When rhombohedral AgSbTeSe [R3m] is calculated with PET-OMAD-S (machine-learned potential), the shear modulus (Hill average) is 20.56 GPa, the Young's modulus (Hill average) is 55.48 GPa, the elastic constant C11 is 95.23 GPa, the elastic constant C12 is 47.24 GPa, the elastic constant C13 is 50.75 GPa and the elastic constant C33 is 70.01 GPa. We ran GGA-PBEsol on hexagonal SrZn5 [P6/mmm] and found that its volume is 17.8 Å³/atom. In experiments on SrZn5 (Pnma), the volume is 19.59 Å³/atom (diffraction). When trigonal ordered AlAs0.5Sb0.5 [P3m1] is calculated with SevenNet-0 (machine-learned potential), the elastic constant C44 is 21.76 GPa. When trigonal VSnS2Se2 [P3m1] (+2.25% biaxial strain in the (0001) plane) is calculated with PBE+D3(BJ), the volume is 21.8 Å³/atom.